Benchmark for B2F4 (P21/c)

Density. Calculations give 2.17 g/cm³ with r2SCAN+rVV10, 2.096 g/cm³ with r2SCAN+D3(BJ), 1.98 g/cm³ with rev-vdW-DF2, 1.94 g/cm³ with HSE06+D3 and 2.02 g/cm³ with optB86b-vdW. Experiment gives 1.92 g/cm³ (monoclinic, calculated from unit cell).

Volume. Calculations give 12.43 Å³/atom with r2SCAN+rVV10, 12.37 Å³/atom with r2SCAN+D3(BJ), 13.64 Å³/atom with rev-vdW-DF2, 14.03 Å³/atom with PET-OMAD-S+D3(BJ) (machine-learned potential), 13.39 Å³/atom with optB86b-vdW, 11.8 Å³/atom with DFT (LDA), 14.29 Å³/atom with PET-OMat-S+D3(BJ) (machine-learned potential) and 13.68 Å³/atom with HSE06+D3. In the lab it is 14.07 Å³/atom (diffraction).